Compound & Space group & Case & Method & Result & experiment \\
\hline
Zr$_2$ScAl$_9$ & P-3m1 & - & DFT-r2SCAN & density of states within about 0.4 eV of the Fermi level 0.344 states/eV per atom; shear modulus (Hill average) 71.86 GPa; Young's modulus (Hill average) 175.8 GPa; highest zone-centre vibration of the computed cell 343.0 cm⁻¹; energy of mixing from ScAl3 and ZrAl3 in the Pm-3m structure -0.801 meV/atom; Poisson's ratio (Hill average) 0.223 & - \\
CoNiGaHg & Pmmm & - & optB88-vdW & density of states within about 0.4 eV of the Fermi level 0.741 states/eV per atom & - \\
Co$_2$RhNi$_3$Mg$_6$ & Immm & - & DFT (LDA) & density of states within about 0.4 eV of the Fermi level 0.934 states/eV per atom & - \\
Sn$_3$Bi$_2$Se$_6$ & P-31m & - & LDA+SOC & density of states within about 0.4 eV of the Fermi level 0.172 states/eV per atom & - \\
HfNb$_3$AuIn & P1 & - & r²SCAN+SOC & density of states within about 0.4 eV of the Fermi level 0.736 states/eV per atom & - \\
Y$_6$Co$_4$NiPd & I4/mmm & +2.4% uniaxial strain along [100], other dimensions held & r²SCAN+rVV10 & density of states within about 0.4 eV of the Fermi level 0.480 states/eV per atom; spin polarisation near the Fermi level 17.96 %; largest spin moment on one atom 1.395 μB & - \\
CoPt$_2$Pd & P-1 & - & DFT-PBEsol & density of states within about 0.4 eV of the Fermi level 1.287 states/eV per atom; spin polarisation near the Fermi level -49.35 %; highest zone-centre vibration of the computed cell 244.6 cm⁻¹; largest spin moment on one atom 2.036 μB & - \\
HfMo2S8W & P-6m2, hexagonal & keeping the WTiMo2S8 lattice & DFT-r2SCAN & density of states within about 0.4 eV of the Fermi level 0.096 states/eV per atom & - \\
Ti$_3$MoCuNi & I4/mmm & +2% biaxial strain in the (110) plane, other dimensions held & DFT-PBEsol & density of states within about 0.4 eV of the Fermi level 1.123 states/eV per atom; energy relative to the unstrained cell 11.63 meV/atom; mean in-plane stress, positive in tension 6.228 GPa & - \\
NiAgIn2 & P-3m1 & - & BEEF-vdW & density of states within about 0.4 eV of the Fermi level 0.518 states/eV per atom & - \\
Ta2RhAu & P4/mmm & - & DFT-HSE06 & density of states within about 0.4 eV of the Fermi level 0.470 states/eV per atom; highest zone-centre vibration of the computed cell 210.2 cm⁻¹; energy of mixing from TaRh and TaAu in the P4/mmm structure -11.48 meV/atom & - \\
Ge5C & P21 & +4.5% uniaxial strain along [010], other dimensions held & MS2 & density of states within about 0.4 eV of the Fermi level 0.252 states/eV per atom & - \\
InSb & P4/nmm & - & BEEF-vdW & density of states within about 0.4 eV of the Fermi level 0.411 states/eV per atom & - \\
ZrSnPt3Se10 & P3m1 & at 1.5 GPa & r²SCAN+D3(BJ) & density of states within about 0.4 eV of the Fermi level 0.153 states/eV per atom & - \\
Fe$_6$Al$_3$VSi$_2$ & Cmmm & - & DFT-PBEsol & density of states within about 0.4 eV of the Fermi level 0.743 states/eV per atom & - \\
NiRhAl3 & Cmcm & - & DFT (LDA) & density of states within about 0.4 eV of the Fermi level 0.371 states/eV per atom & - \\
Mn7S3Te4 & Imm2 & on the lattice of Zn7S3Te4 & DFT-PBEsol & density of states within about 0.4 eV of the Fermi level 0.783 states/eV per atom; spin polarisation near the Fermi level -29.78 %; largest spin moment on one atom 4.146 μB & - \\
ZrCuSn & P-6m2 & on the lattice of ZrCuGa & DFT-HSE06 & density of states within about 0.4 eV of the Fermi level 0.323 states/eV per atom & - \\
Sn$_4$SeTe$_7$ & Cm & on the lattice of Mo4SeTe7 & r²SCAN+rVV10 & density of states within about 0.4 eV of the Fermi level 0.521 states/eV per atom & - \\
Ru$_6$Zn$_2$SiGe$_3$ & I4mm & - & DFT-PBEsol & density of states within about 0.4 eV of the Fermi level 0.638 states/eV per atom; shear modulus (Hill average) 87.20 GPa; Young's modulus (Hill average) 232.0 GPa; highest zone-centre vibration of the computed cell 309.8 cm⁻¹; Poisson's ratio (Hill average) 0.330; longitudinal speed of sound in a polycrystal 5.775 km/s & - \\
Zr$_8$FeNi$_3$ & P422 & - & AM05 & density of states within about 0.4 eV of the Fermi level 1.223 states/eV per atom & - \\
MnCuPtAu & Pmmm & on the lattice of MnIrPtAu & AM05 & density of states within about 0.4 eV of the Fermi level 0.338 states/eV per atom; largest spin moment on one atom 3.931 μB & - \\
Mg$_4$Ga$_4$P$_3$N & I4mm & - & DFT-HSE06 & density of states within about 0.4 eV of the Fermi level 0.201 states/eV per atom & - \\
Ag2BrI3 & Pm & - & v2-sregTM & density of states within about 0.4 eV of the Fermi level 0.565 states/eV per atom & - \\
Mg$_2$ZnCdIn$_2$ & P-4m2 & - & HSE12s & density of states within about 0.4 eV of the Fermi level 0.322 states/eV per atom & - \\
TaW$_2$MoSi$_8$ & Cmmm & - & DFT-r2SCAN & density of states within about 0.4 eV of the Fermi level 0.192 states/eV per atom & - \\
SbP$_3$ & P1 & - & mTASK & density of states within about 0.4 eV of the Fermi level 0.136 states/eV per atom & - \\
Ag4InSn3Sb4 & Pm & - & DFT-PBEsol & density of states within about 0.4 eV of the Fermi level 0.416 states/eV per atom & - \\
AuAg & Pmma & - & DFT-HSE06 & density of states within about 0.4 eV of the Fermi level 0.212 states/eV per atom & - \\
Zr$_3$Ti$_3$AgIn & R3 & - & DFT-PBEsol & density of states within about 0.4 eV of the Fermi level 1.086 states/eV per atom; shear modulus (Hill average) 55.65 GPa; Young's modulus (Hill average) 143.7 GPa; highest zone-centre vibration of the computed cell 283.4 cm⁻¹; energy of mixing from Zr6AgIn and Ti6AgIn in the Pm-3 structure 24.23 meV/atom; Poisson's ratio (Hill average) 0.291 & - \\
PVO$_4$ & I4$_1$/amd & - & DFT-PBEsol & density of states within about 0.4 eV of the Fermi level 0.375 states/eV per atom; spin polarisation near the Fermi level 100 %; largest spin moment on one atom 1.712 μB & PVO4 (Cmcm): ordered moment = 0.8 μB (for V, at 2 K, by neutron diffraction, on a powder) \\
TiVS$_4$ & P2/m & - & rVV10 & density of states within about 0.4 eV of the Fermi level 0.522 states/eV per atom; spin polarisation near the Fermi level 51.74 %; largest spin moment on one atom 0.904 μB & - \\